First-principles data

DFT (r2SCAN) predicts that CsKTiMoN₄ (Pca2₁) has a volume per atom of 18.5 A^3/atom. r²SCAN+rVV10 predicts that Ga₂Sb₂Te₅ (P3̄m1) has a volume per atom of 32.1 A^3/atom. DFT-PBEsol predicts that Hf2TiSnB4 (R-3m) has a volume per atom of 12.1 A^3/atom. DFT (r2SCAN) gives TiCuIn (F4̄3m) a volume per atom of 18.0 A^3/atom. DFT (r2SCAN) predicts that Ca4TlPb3 (P4/mmm) has a volume per atom of 29.7 A^3/atom. DFT (r2SCAN) predicts that Ag₂Cd₂Ga₂Te₃Se₃ (C2) has a volume per atom of 29.0 A^3/atom. PBE0 predicts that hafnia (I4/m) has a volume per atom of 16.9 A^3/atom. As measured, HfO2 (P21/c) has a volume of 11.53 Å³/atom (diffraction). hybrid DFT (HSE06) gives cesium selenate (Pnma) a volume per atom of 22.6 A^3/atom. Experiment gives it a volume of 21.58 Å³/atom (diffraction). DFT (LDA) predicts that PdGa₂ (Fm3̄m) has a volume per atom of 16.6 A^3/atom. DFT (r2SCAN) predicts that In₂TaSe₂ (R3m) has a volume per atom of 24.4 A^3/atom. DFT (r2SCAN) gives LaGeTaO6 (P312) a volume per atom of 13.2 A^3/atom. DFT (r2SCAN) gives Sr4AgHgSnSb (P4/mmm) a volume per atom of 31.8 A^3/atom.